Computed values

When GaN: GaN with 1 C, 1 Mg and 1 H added, and 2 Ga removed, in charge state +1, structure 476e0f is calculated with PBEsol, the energy from the start is -2.02 eV. When NaAlSi<sub>2</sub>O<sub>6</sub> jadeite is calculated with r2SCAN, the volume is 10.1 Å³/atom. Measurements on NaAlSi2O6 (C2/c) find a volume of 10.04 Å³/atom (204 K, diffraction). When Th<sub>2</sub>N<sub>2</sub>Te (space group #164) (compare: structure) is calculated with PBE, the volume in PBE is 22.02 Å³ per atom and the formation energy in PBE is -1.729 eV per atom. Experiment gives Th2N2Te (I4/mmm) a volume of 21.81 Å³/atom (diffraction). When Cs2SnF4 (space group I4mm) is calculated with r2SCAN+rVV10, the net magnetic moment is 0.00 μB/atom. When the (001) surface of Y<sub>2</sub>Ni<sub>6</sub>In (space group #141) (NSP calculation) is calculated with r2SCAN, the surface energy is 1.45 J/m2. When the (105) surface of AcPdGe<sub>2</sub> (space group #71) is calculated with r2SCAN, the surface energy is 0.84 J/m2. We ran r2SCAN on Sr<sub>3</sub>PO<sub>4</sub>N (space group #42) and found that its calculated band gap is 4.39 eV. When c-trizirconium tetranitride is calculated with r2SCAN+rVV10, the volume is 11.0 Å³/atom. Measurements on Zr3N4 (I-43d) find a volume of 10.94 Å³/atom (diffraction). When PdThTe (space group #129) is calculated with r2SCAN+rVV10, the net magnetic moment is 0.00 μB/atom. When Ti<sub>3</sub>Ge<sub>3</sub>Sb<sub>2</sub>S (space group #129) is calculated with r2SCAN, the volume is 17.8 Å³/atom. When CdSc<sub>2</sub>O<sub>4</sub> (space group #227) is calculated with r2SCAN, the volume is 13.0 Å³/atom. We ran PBE (five facets) on IrSn<sub>2</sub> (C<sub>1</sub>) with Sn richness of 0 and found that its share of the leading facets is 74.6 %. We ran r2SCAN on lithium tellurate (space group #15) and found that its formation energy is -1.68 eV/atom. When NaBaPt (space group #216) is calculated with PBE, the largest atomic moment is 0.03 μB, the magnetisation is 0.04 T, the size of the spin polarisation at Fermi level is 4 % and the lead of parallel spins over the best other order is 1 meV per magnetic atom. We ran r2SCAN on Na<sub>3</sub>SiS<sub>3</sub>F (space group #160) and found that its density is 2.20 g/cm³ and its cohesive energy is 3.82 eV/atom. We ran r2SCAN+rVV10 on calcite-type InBO3 (space group R-3c) and found that its density is 5.54 g/cm³, its energy above competing phases is -93 meV/atom and its cohesive energy is 5.84 eV/atom.